DFT results

Q: What does PBE give for NbP₄ [#123]?
A: The E_form is -0.3 eV/atom.

Q: What does PBE give for Sc₂AlN₃ [#164]?
A: The E_form is -1.6 eV/atom.

Task: estimate the SCAN result for K₃ScI₆ [#225] (remark: doubtful: it includes the strain energy of another functional's geometry).
Answer: E_form -1.6 eV/atom

Task: estimate the PBEsol result for CaTiO₃ [#160].
Answer: E_form -3.2 eV/atom
As measured, CaTiO3 (Pnma) has a formation enthalpy of -1661 kJ/mol (298 K, Kubaschewski's thermochemical tables).

Q: What does PBEsol give for Hg₆S₄SeTe [#156]?
A: The E_form is -0.1 eV/atom.

Task: estimate the r²SCAN result for A15 V₃Pb [#223] (remark: doubtful: it includes the strain energy of another functional's geometry).
Answer: E_form 0.2 eV/atom

Q: What does PET-OMAD-S (machine-learned potential) give for InBAl₂P₄ [#25]?
A: The E_form is -0.3 eV/atom.

Q: What does r²SCAN give for Ge₃Si₂C [#8] (remark: doubtful: it includes the strain energy of another functional's geometry)?
A: The E_form is 0.4 eV/atom.